How well do first-principles methods describe C4H8Br2N4 (P21/c)?

Volume. Calculations give 11.41 Å³/atom with r2SCAN+rVV10. In the lab it is 11.88 Å³/atom (173 K, diffraction).